Relaxed structures from a DFT study of Cd on Nb's site in Nb2O5 (C2/c)

They can include metastable forms and reference structures, such as a clean host or a free molecule. Learned potentials proposed many of the starting structures, and made any amorphous part.

A periodic cell (CdNb19O50, charge -2, net moment 1 μB), relaxed in HSE06 with forces of up to 0.17 eV/Å left:
70
Lattice="6.3972 -7.3394 0.0298 -7.8231 -2.4465 5.3619 -4.9713 -7.3394 -5.4214" pbc="T T T"
Nb -0.715 -13.528 -4.06
Nb -3.517 -11.027 -4.076
O -5.57 -7.002 -4.061
Cd -3.551 -6.231 -3.962
O -1.791 -15.033 -3.356
O -1.723 -10.131 -3.419
O 2.072 -11.818 -2.8
O -4.205 -9.489 -2.842
O -7.139 -10.043 -2.591
O -0.767 -7.598 -2.586
O -0.735 -12.48 -2.55
O -3.225 -11.833 -2.047
O 3.181 -9.41 -1.993
O -3.226 -7.031 -1.839
Nb -4.218 -13.38 -1.439
O -6.021 -12.801 -1.369
Nb -1.392 -10.99 -1.391
Nb -7.821 -8.523 -1.405
Nb 2.157 -10.953 -1.317
O 0.358 -10.272 -1.297
Nb -4.225 -8.545 -1.326
O -6.047 -7.889 -1.342
Nb -1.452 -6.082 -1.347
Nb 2.145 -6.081 -1.328
O 0.362 -5.458 -1.317
O -8.785 -11.954 -0.79
O -2.53 -14.367 -0.694
O -2.435 -9.448 -0.682
O 3.926 -7 -0.673
O -2.44 -4.544 -0.678
O -4.992 -14.944 -0.456
O 1.442 -2.741 -0.156
O -4.926 -10.057 -0.121
O 1.467 -7.635 -0.147
O -4.93 -5.146 -0.137
O -7.823 -14.447 0.099
O -1.448 -11.958 0.094
O -7.82 -9.508 0.074
O -1.426 -7.062 0.147
O -1.466 -2.192 0.104
O -10.207 -10.318 0.495
O -3.954 -12.57 0.674
O -3.954 -7.675 0.717
O 2.386 -5.211 0.664
O -3.937 -2.76 0.73
O -6.744 -11.676 1.278
Nb -8.59 -11.025 1.281
Nb -2.156 -8.611 1.32
O -6.754 -6.764 1.3
Nb -8.585 -6.136 1.323
Nb -4.977 -6.135 1.348
Nb -2.161 -3.708 1.346
Nb -4.979 -11.066 1.356
O -0.354 -9.227 1.38
Nb 1.444 -8.575 1.371
O -0.359 -4.309 1.373
O -3.152 -10.108 2.009
O -3.12 -5.234 1.988
O -9.416 -7.607 2.072
O 0.761 -6.966 2.457
O -5.666 -9.523 2.55
O -5.604 -4.655 2.565
O -2.16 -7.612 2.803
O -8.547 -5.097 2.78
O -4.652 -7.02 3.369
O -4.681 -2.097 3.362
Nb -2.865 -10.96 4.038
O -1.06 -10.334 4.042
Nb -2.855 -6.127 4.031
Nb -5.664 -3.606 4.053

A periodic cell (CdNb19O50, charge +3), relaxed in DD-RSH-CAM with forces of up to 0.12 eV/Å left:
70
Lattice="6.3972 -7.3394 0.0298 -7.8231 -2.4465 5.3619 -4.9713 -7.3394 -5.4214" pbc="T T T"
Nb -3.375 -10.989 -4.141
O -5.532 -6.936 -4.071
Nb -0.749 -13.615 -4.038
Cd -3.53 -6.33 -3.973
O 1.203 -10.795 -3.602
O -1.668 -10.157 -3.416
O -1.774 -15.05 -3.256
O -4.135 -9.517 -2.889
O -0.723 -12.491 -2.586
O -7.077 -10.067 -2.615
O -0.806 -7.585 -2.649
O -3.214 -11.888 -2.1
O 3.173 -9.551 -1.97
O -3.239 -7.037 -1.867
O -6.003 -12.873 -1.419
Nb -1.303 -11.032 -1.394
Nb -7.784 -8.587 -1.377
Nb -4.175 -8.59 -1.376
Nb -1.446 -6.092 -1.393
O 0.378 -5.54 -1.368
Nb -4.107 -13.225 -1.311
O -6.029 -7.995 -1.34
Nb 2.181 -6.104 -1.322
O 0.462 -10.36 -1.235
Nb 2.253 -10.774 -0.872
O -8.775 -12.025 -0.841
O -2.412 -9.518 -0.716
O 3.978 -7.045 -0.683
O -2.611 -14.462 -0.627
O -2.434 -4.55 -0.648
O -4.885 -5.21 -0.213
O 1.489 -2.772 -0.234
O -4.884 -10.13 -0.122
O -1.518 -12.042 0.035
O 1.513 -7.547 0.014
O -7.595 -14.42 0.137
O -7.713 -9.659 0.065
O -1.427 -7.087 0.112
O -1.413 -2.222 0.113
O -10.21 -10.337 0.452
O -4.009 -12.664 0.637
O 2.541 -5.184 0.598
O -3.948 -7.728 0.679
O -3.941 -2.732 0.741
O -6.391 -14.11 0.755
Nb -8.662 -10.979 1.217
Nb -2.093 -8.566 1.228
O -6.781 -6.83 1.248
O -6.681 -11.943 1.255
O -0.343 -9.259 1.349
Nb -8.584 -6.188 1.329
Nb -5.015 -6.229 1.252
Nb -1.914 -3.681 1.328
Nb -4.778 -10.94 1.42
O -0.214 -4.354 1.377
Nb 1.349 -8.419 1.551
O -3.129 -10.172 2.012
O -3.027 -5.252 1.96
O -9.589 -7.585 2.087
O -5.558 -4.723 2.459
O -5.685 -9.646 2.584
O 0.68 -7.105 2.734
O -8.554 -5.108 2.74
O -2.143 -7.684 2.77
O -4.613 -7.087 3.315
O -4.627 -2.185 3.358
Nb -2.815 -6.009 3.706
Nb -5.611 -3.714 3.94
Nb -2.765 -10.966 4.036
O -7.403 -3.031 4.01

A periodic cell (CdNb19O50, charge +2, net moment 1 μB), relaxed in DD-RSH-CAM with forces of up to 0.63 eV/Å left:
70
Lattice="6.3972 -7.3394 0.0298 -7.8231 -2.4465 5.3619 -4.9713 -7.3394 -5.4214" pbc="T T T"
O 0.998 -13.799 -4.508
Nb -1.134 -13.485 -4.034
Nb -3.61 -10.825 -4.013
Cd -3.219 -6.316 -3.809
O -1.691 -10.146 -3.37
O -1.757 -15.051 -3.298
O -4.182 -9.4 -2.876
O 2.17 -11.929 -2.81
O -0.751 -12.533 -2.612
O -7.126 -10.03 -2.598
O -0.811 -7.583 -2.597
O -3.247 -11.857 -2.127
O 3.223 -9.451 -2.017
O -3.213 -7.043 -1.743
Nb -4.081 -13.304 -1.401
Nb -1.346 -10.909 -1.381
Nb -7.825 -8.595 -1.36
O -6.035 -7.92 -1.372
Nb 2.207 -6.101 -1.383
O -5.979 -12.967 -1.291
Nb 2.221 -11.035 -1.349
O 0.408 -10.342 -1.317
Nb -1.365 -6.084 -1.267
O 0.423 -5.5 -1.277
Nb -4.238 -8.508 -1.241
O -8.692 -12.039 -0.735
O -2.408 -9.471 -0.679
O 3.959 -6.965 -0.668
O -2.389 -4.535 -0.657
O -2.617 -14.448 -0.631
O 1.464 -2.732 -0.184
O -4.885 -10.093 -0.121
O -4.881 -5.153 -0.129
O -1.493 -12.022 -0.011
O 1.546 -7.565 -0.026
O -6.633 -15.227 0.101
O -7.703 -14.485 0.107
O -7.788 -9.551 0.1
O -1.419 -2.085 0.106
O -1.391 -7.067 0.207
O -10.168 -10.344 0.453
O -3.993 -12.666 0.638
O -3.94 -7.699 0.71
O 2.442 -5.152 0.708
O -3.916 -2.746 0.71
Nb -2.116 -3.513 1.238
O -6.721 -11.685 1.319
Nb -8.547 -11.056 1.315
O -0.364 -9.265 1.329
Nb -2.165 -8.593 1.33
O -6.746 -6.779 1.255
Nb -8.558 -6.119 1.314
Nb -5.022 -6.138 1.337
Nb -4.967 -11.095 1.351
Nb 1.382 -8.623 1.391
O -0.352 -4.248 1.355
O -3.171 -10.107 2.017
O -3.023 -5.205 1.973
O -9.333 -7.561 2.137
O -5.663 -9.554 2.541
O -5.534 -4.686 2.561
O 0.774 -7.111 2.66
O -8.504 -5.038 2.732
O -2.128 -7.676 2.845
O -4.585 -7.029 3.335
O -4.647 -2.148 3.364
Nb -2.801 -5.919 3.682
Nb -2.862 -10.942 3.937
O -1.044 -10.327 4.01
Nb -5.685 -3.633 4.043

A periodic cell (CdNb19O50, charge +1), relaxed in DD-RSH-CAM with forces of up to 0.48 eV/Å left:
70
Lattice="6.3972 -7.3394 0.0298 -7.8231 -2.4465 5.3619 -4.9713 -7.3394 -5.4214" pbc="T T T"
O 0.996 -14.256 -4.524
Nb -0.881 -13.409 -4.113
Nb -3.573 -10.92 -4.069
Cd -3.333 -6.155 -3.888
O -1.723 -14.961 -3.366
O -1.691 -10.101 -3.384
O -4.16 -9.452 -2.866
O 2.088 -11.879 -2.792
O -0.698 -12.479 -2.622
O -7.141 -10.012 -2.584
O -0.761 -7.541 -2.571
O -3.212 -11.829 -2.123
O 3.168 -9.457 -2.009
O -3.202 -7.019 -1.824
Nb -4.047 -13.279 -1.384
Nb -1.353 -10.898 -1.408
Nb -7.79 -8.518 -1.389
O -6.013 -7.866 -1.407
Nb 2.167 -6.085 -1.368
Nb 2.16 -11.066 -1.286
O 0.387 -10.297 -1.29
Nb -4.211 -8.502 -1.326
Nb -1.4 -6.071 -1.287
O 0.391 -5.458 -1.267
O -5.918 -12.963 -1.248
O -8.758 -11.92 -0.804
O -2.404 -9.439 -0.684
O 3.888 -7.007 -0.715
O -2.582 -14.393 -0.612
O -2.437 -4.545 -0.649
O -6.227 -16.372 -0.376
O -4.908 -10.062 -0.182
O 1.452 -2.696 -0.167
O 1.476 -7.578 -0.067
O -4.91 -5.154 -0.107
O -1.49 -11.982 -0.007
O -7.867 -14.406 0.071
O -7.777 -9.474 0.074
O -1.509 -2.178 0.102
O -1.42 -7.056 0.181
O -10.163 -10.261 0.53
O -3.966 -12.599 0.664
O -3.953 -7.678 0.69
O 2.455 -5.191 0.707
O -3.939 -2.736 0.741
O -6.738 -11.633 1.263
Nb -8.571 -10.985 1.324
Nb -4.989 -11.027 1.3
Nb -2.153 -8.618 1.316
O -6.724 -6.709 1.318
O -0.359 -9.216 1.39
Nb 1.428 -8.564 1.396
Nb -4.935 -6.157 1.38
Nb -8.514 -6.052 1.355
O -0.361 -4.241 1.371
Nb -2.193 -3.67 1.359
O -3.183 -10.084 1.977
O -3.109 -5.214 2.023
O -9.357 -7.483 2.133
O -5.679 -9.539 2.534
O -5.589 -4.624 2.574
O 0.79 -7.078 2.673
O -2.163 -7.604 2.797
O -8.435 -4.935 2.771
O -4.649 -7.022 3.347
O -4.638 -2.096 3.38
Nb -3.056 -11.051 3.999
Nb -2.752 -6.147 3.996
Nb -5.441 -3.679 4.079
O -1.091 -10.182 4.27

A periodic cell (CdNb19O50, net moment 1 μB), relaxed in DD-RSH-CAM with forces of up to 0.19 eV/Å left:
70
Lattice="6.3972 -7.3394 0.0298 -7.8231 -2.4465 5.3619 -4.9713 -7.3394 -5.4214" pbc="T T T"
O 0.92 -14.027 -4.32
Nb -1.006 -13.369 -4.058
Nb -3.595 -10.895 -4.047
Cd -3.194 -6.164 -3.89
O -1.74 -14.974 -3.351
O -1.706 -10.122 -3.382
O -4.179 -9.429 -2.863
O 2.144 -11.862 -2.814
O -0.761 -12.478 -2.555
O -7.142 -10.018 -2.595
O -0.785 -7.582 -2.612
O -3.255 -11.82 -2.099
O 3.212 -9.438 -2.023
O -3.205 -7.023 -1.82
Nb -4.09 -13.284 -1.394
Nb -1.346 -10.879 -1.388
Nb -7.812 -8.554 -1.401
O -6.029 -7.894 -1.39
Nb 2.195 -6.116 -1.381
Nb 2.226 -11.003 -1.339
O 0.407 -10.308 -1.3
Nb -4.219 -8.496 -1.303
Nb -1.374 -6.084 -1.302
O 0.411 -5.494 -1.281
O -5.949 -13.005 -1.229
O -8.738 -11.923 -0.806
O -2.408 -9.432 -0.699
O 3.92 -6.991 -0.695
O -2.402 -4.542 -0.672
O -2.597 -14.417 -0.633
O 1.477 -2.736 -0.172
O -4.881 -10.074 -0.147
O 1.498 -7.592 -0.078
O -4.865 -5.139 -0.135
O -6.256 -15.967 0.028
O -1.489 -11.962 0.015
O -8.017 -14.338 0.134
O -7.796 -9.489 0.077
O -1.459 -2.151 0.093
O -1.405 -7.063 0.174
O -10.173 -10.32 0.473
O -3.976 -12.645 0.643
O -3.929 -7.681 0.69
O 2.36 -5.199 0.726
O -3.925 -2.735 0.724
O -6.722 -11.645 1.267
Nb -4.955 -11.068 1.326
Nb -8.568 -11.032 1.275
Nb -2.16 -8.59 1.337
O -6.695 -6.722 1.271
Nb -8.496 -6.093 1.305
Nb -4.923 -6.112 1.35
Nb -2.193 -3.668 1.337
O -0.351 -9.217 1.351
Nb 1.419 -8.581 1.389
O -0.37 -4.246 1.377
O -3.163 -10.097 1.983
O -3.073 -5.219 2.003
O -9.283 -7.555 2.126
O -5.668 -9.55 2.521
O -5.545 -4.657 2.547
O 0.781 -7.081 2.65
O -8.527 -5.051 2.731
O -2.164 -7.625 2.818
O -4.641 -7.038 3.344
O -4.651 -2.097 3.36
O -7.427 -3.095 3.944
Nb -2.88 -10.971 4.006
Nb -2.838 -6.118 4.041
Nb -5.625 -3.627 4.028

A periodic cell (CdNb19O50, charge -1), relaxed in DD-RSH-CAM with forces of up to 0.15 eV/Å left:
70
Lattice="6.3972 -7.3394 0.0298 -7.8231 -2.4465 5.3619 -4.9713 -7.3394 -5.4214" pbc="T T T"
O 0.701 -14.435 -4.188
Nb -0.78 -13.496 -4.112
Nb -3.512 -11.027 -4.044
Cd -3.728 -6.455 -4.005
O -1.677 -10.102 -3.404
O -1.833 -15.015 -3.35
O -3.439 -4.494 -2.861
O -4.18 -9.513 -2.813
O -7.169 -10.005 -2.655
O -0.831 -7.47 -2.706
O -0.657 -12.519 -2.597
O -3.101 -11.846 -2.06
O 3.178 -9.372 -1.978
O -3.243 -7.064 -1.845
Nb -1.501 -11.038 -1.488
O 0.511 -10.496 -1.504
O -6.087 -12.739 -1.391
Nb -7.828 -8.494 -1.422
O -6.03 -7.917 -1.37
O 0.293 -5.494 -1.385
Nb -4.246 -8.578 -1.297
Nb -1.511 -6.137 -1.304
Nb 2.099 -6.059 -1.349
Nb -4.378 -13.595 -1.194
Nb 2.249 -10.863 -1.154
O -8.805 -11.961 -0.787
O -2.379 -9.481 -0.695
O 3.858 -7.003 -0.706
O -2.421 -14.355 -0.631
O -2.411 -4.592 -0.548
O -4.983 -14.943 -0.33
O -4.899 -5.202 -0.162
O -4.899 -10.04 -0.09
O 1.42 -7.604 -0.118
O 1.46 -2.74 -0.112
O -7.804 -9.532 0.017
O -7.862 -14.448 0.067
O -1.412 -11.907 0.126
O -1.478 -2.228 0.077
O -1.426 -7.096 0.166
O -10.199 -10.318 0.46
O -3.942 -12.521 0.623
O 2.369 -5.215 0.647
O -3.955 -2.78 0.583
O -3.951 -7.69 0.707
Nb -8.588 -10.989 1.226
Nb -8.508 -5.931 1.24
O -6.727 -11.657 1.284
Nb -2.161 -8.638 1.337
O -6.799 -6.738 1.323
Nb -4.96 -6.143 1.337
Nb -4.997 -11.031 1.396
O -0.369 -9.235 1.376
Nb 1.375 -8.439 1.441
O -0.339 -4.31 1.408
Nb -2.117 -3.735 1.354
O -3.155 -10.1 2.046
O -3.153 -5.237 2
O -9.906 -7.31 2.276
O -5.694 -9.52 2.543
O 0.718 -7.017 2.533
O -5.607 -4.678 2.546
O -8.543 -5.025 2.748
O -2.173 -7.614 2.794
O -4.7 -7.043 3.346
O -4.676 -2.127 3.336
Nb -2.851 -6.115 4.006
Nb -5.638 -3.634 4.025
O -7.434 -3.017 4.038
Nb -2.85 -10.911 4.091

A periodic cell (CdNb19O50, charge -3), relaxed in DD-RSH-CAM with forces of up to 0.20 eV/Å left:
70
Lattice="6.3972 -7.3394 0.0298 -7.8231 -2.4465 5.3619 -4.9713 -7.3394 -5.4214" pbc="T T T"
Nb -0.712 -13.514 -4.082
O -5.573 -6.979 -4.077
Nb -3.53 -11.066 -4.025
Cd -3.553 -6.203 -3.992
O -1.776 -15.028 -3.358
O -1.715 -10.117 -3.423
O 2.094 -11.83 -2.761
O -4.198 -9.502 -2.818
O -0.723 -12.485 -2.583
O -7.135 -10.028 -2.63
O -0.781 -7.588 -2.613
O -3.198 -11.844 -2.077
O 3.17 -9.414 -2.001
O -3.225 -7.041 -1.862
O -6.079 -12.72 -1.431
Nb -1.482 -11.046 -1.415
Nb -7.829 -8.517 -1.402
Nb -1.473 -6.082 -1.36
Nb -4.334 -13.55 -1.311
Nb 2.11 -10.935 -1.306
O 0.32 -10.33 -1.326
Nb -4.22 -8.548 -1.325
O -6.031 -7.932 -1.342
Nb 2.147 -6.083 -1.328
O 0.356 -5.504 -1.325
O -8.791 -11.963 -0.781
O -2.393 -14.341 -0.677
O -2.441 -9.451 -0.67
O 3.928 -7.011 -0.685
O -2.445 -4.561 -0.682
O -4.949 -14.915 -0.438
O -4.905 -10.044 -0.093
O 1.483 -7.637 -0.135
O -4.925 -5.128 -0.107
O 1.472 -2.734 -0.09
O -7.843 -14.447 0.063
O -1.457 -11.946 0.101
O -7.823 -9.524 0.051
O -1.442 -7.068 0.121
O -1.483 -2.198 0.074
O -10.193 -10.314 0.497
O 2.379 -5.22 0.645
O -3.959 -12.572 0.669
O -3.954 -7.657 0.706
O -3.939 -2.747 0.721
O -6.732 -11.647 1.28
Nb -8.594 -11.031 1.277
Nb -2.151 -8.605 1.299
O -6.741 -6.732 1.324
Nb -8.565 -6.134 1.304
O -0.375 -4.276 1.337
Nb -2.183 -3.688 1.331
Nb -4.971 -11.059 1.363
O -0.358 -9.195 1.379
Nb 1.442 -8.53 1.399
Nb -4.962 -6.127 1.361
O -3.145 -10.093 2.013
O -3.139 -5.22 1.992
O -9.398 -7.587 2.07
O 0.782 -7.007 2.477
O -5.651 -9.532 2.562
O -5.597 -4.67 2.602
O -8.566 -5.081 2.75
O -2.176 -7.594 2.768
O -4.667 -7.036 3.353
O -4.664 -2.124 3.37
Nb -2.868 -10.969 4.02
Nb -2.833 -6.103 4.011
O -1.057 -10.375 4.051
Nb -5.656 -3.631 4.086

A periodic cell (CdNb19O50, charge -2, net moment 1 μB), relaxed in DD-RSH-CAM with forces of up to 0.11 eV/Å left:
70
Lattice="6.3972 -7.3394 0.0298 -7.8231 -2.4465 5.3619 -4.9713 -7.3394 -5.4214" pbc="T T T"
Nb -0.729 -13.519 -4.071
Nb -3.517 -11.021 -4.066
O -5.582 -6.969 -4.057
Cd -3.556 -6.242 -3.94
O -1.724 -10.115 -3.415
O -1.793 -15.022 -3.349
O 2.086 -11.832 -2.769
O -4.193 -9.491 -2.825
O -0.756 -12.464 -2.577
O -7.152 -10.031 -2.612
O -0.793 -7.585 -2.618
O -3.236 -11.846 -2.054
O 3.181 -9.42 -2.002
O -3.229 -7.044 -1.843
Nb -4.208 -13.39 -1.429
O -6.017 -12.848 -1.359
Nb -1.4 -10.999 -1.402
Nb -7.823 -8.528 -1.415
Nb -1.459 -6.09 -1.353
Nb 2.161 -10.958 -1.306
O 0.355 -10.307 -1.298
Nb -4.222 -8.558 -1.315
O -6.046 -7.923 -1.342
Nb 2.149 -6.087 -1.323
O 0.36 -5.501 -1.321
O -8.776 -11.969 -0.783
O -2.52 -14.374 -0.692
O -2.435 -9.457 -0.678
O 3.926 -7.008 -0.669
O -2.437 -4.555 -0.674
O -4.951 -14.962 -0.426
O -4.911 -10.048 -0.101
O 1.484 -7.625 -0.125
O -4.915 -5.133 -0.112
O 1.453 -2.73 -0.134
O -7.831 -9.516 0.049
O -7.841 -14.457 0.078
O -1.466 -11.968 0.066
O -1.435 -7.068 0.129
O -1.48 -2.196 0.083
O -10.202 -10.312 0.481
O -3.956 -12.561 0.671
O -3.954 -7.661 0.711
O 2.375 -5.197 0.657
O -3.939 -2.748 0.722
O -6.737 -11.643 1.282
Nb -8.593 -11.021 1.267
Nb -2.16 -8.603 1.311
O -6.752 -6.725 1.3
Nb -8.588 -6.127 1.318
Nb -2.169 -3.699 1.339
Nb -4.972 -11.059 1.364
O -0.354 -9.191 1.376
Nb 1.45 -8.567 1.379
Nb -4.972 -6.125 1.359
O -0.364 -4.271 1.372
O -3.148 -10.092 2.017
O -3.112 -5.222 1.994
O -9.411 -7.586 2.078
O 0.773 -6.976 2.481
O -5.653 -9.532 2.569
O -5.587 -4.665 2.587
O -2.17 -7.606 2.784
O -8.559 -5.08 2.756
O -4.652 -7.034 3.362
O -4.684 -2.109 3.354
Nb -2.869 -10.966 4.029
O -1.058 -10.367 4.047
Nb -2.857 -6.135 4.023
Nb -5.661 -3.613 4.06

A periodic cell (CdNb19O50, atomic moments summing to 0.9 μB), relaxed in r2SCAN with forces of up to 0.63 eV/Å left:
70
Lattice="6.3972 -7.3394 0.0298 -7.8231 -2.4465 5.3619 -4.9713 -7.3394 -5.4214" pbc="T T T"
O 0.95 -14.16 -4.349
Nb -3.605 -10.906 -4.085
Nb -0.942 -13.385 -4.026
Cd -3.252 -6.127 -3.944
O -1.728 -15.019 -3.365
O -1.712 -10.161 -3.389
O -4.226 -9.39 -2.964
O 2.077 -11.833 -2.937
O -7.077 -10.056 -2.502
O -0.735 -7.605 -2.506
O -0.704 -12.51 -2.45
O -3.232 -11.782 -2.084
O 3.204 -9.411 -2.018
O -3.203 -6.956 -1.83
Nb -4.093 -13.273 -1.399
Nb 2.208 -11.011 -1.375
Nb -1.321 -10.866 -1.364
Nb -7.786 -8.545 -1.373
O -6.025 -7.747 -1.416
Nb 2.173 -6.095 -1.393
O 0.428 -10.174 -1.304
Nb -4.23 -8.47 -1.335
Nb -1.356 -6.069 -1.276
O 0.412 -5.336 -1.268
O -5.951 -12.876 -1.223
O -8.753 -11.866 -0.816
O -2.416 -9.397 -0.712
O 3.917 -6.955 -0.698
O -2.406 -4.502 -0.676
O -2.595 -14.414 -0.624
O 1.436 -2.761 -0.279
O -4.93 -10.09 -0.243
O 1.446 -7.609 -0.167
O -4.926 -5.173 -0.231
O -6.281 -15.975 -0.073
O -1.442 -11.941 0.112
O -7.954 -14.294 0.234
O -7.75 -9.469 0.178
O -1.399 -2.137 0.186
O -1.361 -7.049 0.266
O -10.225 -10.309 0.508
O -3.968 -12.679 0.669
O -3.926 -7.723 0.696
O 2.374 -5.232 0.734
O -3.913 -2.775 0.726
O -6.748 -11.767 1.268
Nb -4.985 -11.077 1.3
Nb -8.567 -11.025 1.305
O -0.349 -9.362 1.337
O -6.703 -6.873 1.271
Nb -8.484 -6.114 1.338
Nb -4.946 -6.132 1.326
Nb -2.142 -8.617 1.361
Nb 1.405 -8.598 1.363
O -0.357 -4.399 1.39
Nb -2.167 -3.693 1.359
O -3.18 -10.146 1.972
O -3.086 -5.269 1.991
O -9.32 -7.602 2.132
O -5.725 -9.524 2.44
O -5.598 -4.627 2.455
O 0.729 -7.091 2.6
O -8.473 -5.092 2.84
O -2.116 -7.654 2.906
O -4.63 -6.996 3.355
O -4.632 -2.06 3.367
O -1.038 -10.309 3.927
Nb -2.881 -10.966 4.033
Nb -5.633 -3.604 4.008
Nb -2.826 -6.099 4.059

A periodic cell (CdNb19O50, charge +1, net moment 2 μB), relaxed in DD-RSH-CAM with forces of up to 0.18 eV/Å left:
70
Lattice="6.3972 -7.3394 0.0298 -7.8231 -2.4465 5.3619 -4.9713 -7.3394 -5.4214" pbc="T T T"
O 0.903 -14.056 -4.324
Nb -1.018 -13.368 -4.064
Nb -3.602 -10.891 -4.038
Cd -3.265 -6.053 -3.841
O -1.687 -10.092 -3.395
O -1.742 -14.977 -3.324
O -4.179 -9.428 -2.87
O 2.09 -11.81 -2.802
O -0.769 -12.462 -2.571
O -7.158 -10.028 -2.579
O -0.738 -7.605 -2.601
O -3.257 -11.809 -2.112
O 3.231 -9.43 -2.005
O -3.201 -7.032 -1.831
Nb -4.095 -13.28 -1.402
Nb -1.345 -10.886 -1.374
Nb -7.833 -8.563 -1.396
Nb 2.203 -6.112 -1.398
Nb 2.218 -10.971 -1.314
O 0.397 -10.287 -1.278
Nb -4.21 -8.499 -1.306
O -6.052 -7.94 -1.345
Nb -1.364 -6.08 -1.307
O 0.415 -5.486 -1.281
O -5.949 -13.005 -1.231
O -8.755 -11.913 -0.792
O -2.417 -9.442 -0.699
O 3.916 -6.987 -0.7
O -2.401 -4.544 -0.674
O -2.595 -14.418 -0.647
O -4.879 -10.095 -0.155
O -4.864 -5.154 -0.154
O 1.503 -7.586 -0.081
O 1.516 -2.626 -0.123
O -6.268 -15.988 0.033
O -1.48 -11.973 0.02
O -8.012 -14.339 0.128
O -7.947 -9.535 0.098
O -1.447 -2.145 0.107
O -1.402 -7.068 0.168
O -10.21 -10.25 0.505
O -3.957 -12.651 0.641
O -3.923 -7.703 0.672
O 2.361 -5.179 0.721
O -3.916 -2.732 0.73
O -6.663 -11.691 1.326
Nb -8.425 -11.095 1.331
Nb -4.867 -11.055 1.333
Nb -2.13 -8.582 1.331
O -6.689 -6.753 1.262
Nb -4.911 -6.153 1.308
Nb -8.481 -6.107 1.311
Nb -2.2 -3.666 1.339
O -0.339 -9.222 1.355
Nb 1.422 -8.563 1.386
O -0.363 -4.239 1.357
O -3.155 -10.105 1.974
O -3.09 -5.213 2
O -9.277 -7.574 2.121
O -5.661 -9.543 2.505
O -5.589 -4.662 2.468
O 0.78 -7.075 2.643
O -8.525 -5.068 2.736
O -2.17 -7.616 2.807
O -4.643 -7.022 3.333
O -4.67 -2.119 3.37
Nb -5.64 -3.677 3.927
O -7.421 -3.096 3.914
Nb -2.872 -10.975 4.018
Nb -2.842 -6.111 4.041
